LaTh2 in R-3m
functional: r²SCAN
volume per atom: 33.6 Å³/atom

Ca3SnS4 in Pm-3m
functional: HSE
volume per atom: 23.6 Å³/atom

Ru2Pd2Be3Al in P4/mmm
functional: r²SCAN
volume per atom: 11.6 Å³/atom

BaSrBi2 in Pmma
functional: r²SCAN
volume per atom: 42.8 Å³/atom

SbBr3 in Pnma
functional: r2SCAN+D4
volume per atom: 34.5 Å³/atom
expt.: volume 34.31 Å³/atom (diffraction)

CsCu3Te2 in C2/m
functional: r²SCAN
volume per atom: 25.8 Å³/atom

Cs2In2Sb2O7 in P-3m1
functional: r2SCAN+rVV10
volume per atom: 23.1 Å³/atom

ReGaGe in I4mm
functional: r²SCAN
volume per atom: 14.4 Å³/atom